Computed values

Compound, Space group, System, measured, Functional, Result
BeAg2SiTe4, #82, -, -, GGA-PBEsol, Debye temperature derived from elastic moduli 210.5 K
strontium calcium ruthenium nitride Sr3CaRuN4, #1, -, -, GGA-PBEsol, mean density of states in a window of roughly ±0.4 eV centred on E_F 0.460 states/eV per atom; maximum zone-centre vibrational frequency of the computational cell 677.2 cm^-1
intermetallic HfPdGa2, #123, -, -, GGA-PBEsol, Debye temperature derived from elastic moduli 304.3 K
barium aluminum silicide BaAl3Si, #107, -, -, HSE, volume 22 Å3/atom
nickel palladium silicide Ni3PdSi8, #221, -, -, r²SCAN, mean density of states in a window of roughly ±0.4 eV centred on E_F 0.259 states/eV per atom; maximum zone-centre vibrational frequency of the computational cell 420.7 cm^-1; enthalpy of mixing ΔH_mix from the Fm-3m end members NiSi2 and PdSi2 17.17 meV/atom
titanium vanadium aluminum carbide Ti5VAl2C4, #164, -, -, GGA-PBEsol, bulk modulus B 172 GPa
Ca2AgIn, P4/mmm, -, -, HSE, computed E_gap 0.0 eV
intermetallic CaCoCu2, #160, -, -, GGA-PBEsol, bulk modulus B 72 GPa
lanthanum nickel indium carbide La2NiInC, #123, -, -, GGA-PBEsol, volume 22 Å3/atom
calcium tantalum oxide Ca3Ta2O8, #12, -, -, AM05, hole eff. mass (directional harmonic avg.) 2.392 m_0
Hf4N2AsTe, #187, -, -, GGA-PBEsol, heat of formation -1.3 eV/atom
Ca2HfOS3, #71, -, -, DD-r2SCANH, computed lowest direct band-gap energy E_dir 2.914 eV
ordered AlSb0.25As0.75, #215, -, -, LC-ωPBE, computed E_gap 5.5 eV
YBr3, R-3, -, "formation enthalpy -845.6 kJ/mol (298 K, solution calorimetry in 4 N HX)", r2SCAN+D3(BJ), heat of formation -2.4 eV/atom
MgZnTe2, Pmc21, -2.4% biaxial strain in the (100) plane, -, r2SCANh, computed lowest direct band-gap energy E_dir 2.581 eV
ordered Zn0.75Cd0.25S0.5Se0.5, #8, -, -, vdW-DF2, heat of formation -0.8 eV/atom
ordered Sc0.625Ga0.375N, #71, -, -, GGA-PBEsol, bulk modulus B 210 GPa
Ba3SiO, Imma, at 1.5 GPa, -, r²SCAN, largest O–ligand distance in the first coordination shell 2.723 angstrom; volumetric strain -3.350 %
scandium nickel phosphide ScNi2P2, #139, -, -, r²SCAN, volume 13 Å3/atom
barium copper silver oxide Ba2Cu3AgO4, #12, under 4.5 GPa, -, HSE, unit cell dimension a 11.50 angstrom; b-axis length 5.558 angstrom; cell length c 5.706 angstrom; density 6.550 g cm⁻³; mean nearest-neighbour distance 1.987 angstrom; shortest center-to-vertex distance in the Ba coordination polyhedron 2.530 angstrom
intermetallic Y3HfZn4, #123, -, -, GGA-PBEsol, bulk modulus B 78 GPa
intermetallic Ta2WRh, #225, -, -, PET-OMat-S (machine-learned potential), "longitudinal wave speed c_L in a polycrystal 4.637 km/s; speed of sound (shear waves, polycrystal) 2.298 km/s; Debye temperature derived from elastic moduli 300.9 K"
TiNb2Ru5Al2, P4/mmm, -, -, r²SCAN, heat of formation -0.6 eV/atom
Ti3Ir2AgGaAl2, #38, -, -, SevenNet-l3i5 (machine-learned potential), volume 16 Å3/atom
NaAgCdPbO4, I-4, -, -, optB86b-vdW, mean density of states in a window of roughly ±0.2 eV centred on E_F 0.413 states/eV per atom
intermetallic RhPdZnAl, #99, at the lattice parameters of RhPdZnGa, -, GGA-PBEsol, mean density of states in a window of roughly ±0.2 eV centred on E_F 0.300 states/eV per atom; Fermi velocity averaged over the Fermi surface 6.010 10⁵ m/s; Drude plasma energy ħω_p averaged over directions 5.303 eV; ab-plane unscreened plasma frequency 5.685 eV; unscreened plasma frequency along c 4.444 eV; ρ × λ (directional average) 13.84 10⁻¹⁶ Ω m²
intermetallic Cd2Ag3, #71, -, -, vdW-DF3-opt1, mean density of states in a window of roughly ±0.2 eV centred on E_F 0.275 states/eV per atom
niobium arsenide NbAs, #109, +2.4% biaxial (100) strain at constant perpendicular cell length, -, PET-MAD-S 1.6 (machine-learned potential), E(ε) − E(0) 20.50 meV/atom; mean in-plane stress σ_∥ (positive = tensile) 7.339 GPa
CaLaIrIn, Amm2, -, -, HSE, lowest zone-center optical phonon frequency (negative if imaginary) 77.38 cm^-1
Mo, Im-3m, +3% uniaxial strain along [001], -, GGA-PBEsol, product of resistivity and electron mean free path in the ab plane 6.015 10⁻¹⁶ Ω m²; c-axis resistivity–mean free path product 5.998 10⁻¹⁶ Ω m²; E(ε) − E(0) 17.75 meV/atom; σ_uniaxial (tensile > 0) 11.47 GPa
MgBi2O6, P42/mnm, -0.5% biaxial strain in the (001) plane, -, PET-OMat-S (machine-learned potential), lowest zone-center optical phonon frequency (negative if imaginary) -107.6 cm^-1
AgBO2, #12, -, -, r2SCANh, computed lowest direct band-gap energy E_dir 2.967 eV